1. nickel copper gold selenide (Ni2CuAuSe8) (C2/m, no. 12): r2SCAN+rVV10 mean atomic volume 20 Å³ per atom
2. Cd2K2STeSe (Cm, no. 8), (001) plane strained biaxially by -1.5%: GGA-PBEsol (remark: doubtful) hole effective mass (harmonic mean over directions) 0.456 m0
3. Y-Ti-Ir compound YTi2Ir2 (I4/mmm, no. 139): PBEsol+DMFT calculated band gap 0.0 eV
4. copper gallium antimonide (Cu3Ga2Sb) (P4/mmm, no. 123): HSE average DOS within approximately ±0.2 eV of the Fermi level 0.291 states/eV per atom
5. C6F15P (R-3, no. 148), at 1.5 gigapascals: HSE06+D3 lattice constant a 13.11 Å, unit-cell parameter c 10.27 Å, theoretical density 2.527 g/cm³, mean distance to the closest neighbouring atom 1.364 Å, shortest C–neighbor distance in the first coordination shell 1.328 Å, maximum distance from C to its first-shell neighbors 1.354 Å [expt.: C6F15P (R-3) at ambient pressure: a = 13.459, c = 10.811 Å (100 K, diffraction)]
6. VCaRbI2Cl4 (C2, no. 5), magnetic moments reversed on every other (001) plane: HSE total magnetic moment per atom 0.0 μ_B/atom
7. Cu2Sn2PBi3 (C2, no. 5): HSE calculated band gap 0.0 eV
8. Ta-Cr-Pd compound Ta2CrPd9 (P4/mmm, no. 123): GGA-PBEsol formation enthalpy -0.4 eV atom⁻¹